DFT results

compound, symmetry, system, method, V/N [Å^3/atom], lab value
hcp titanium, -, -, GFN1-xTB (tight binding), 18, volume 17.64 Å³/atom (diffraction)
4H-SiC, P63mc, -1% biaxial strain in the (0001) plane, GFN1-xTB (tight binding), 11, unstrained SiC (R3m): volume 10.35 Å³/atom (diffraction)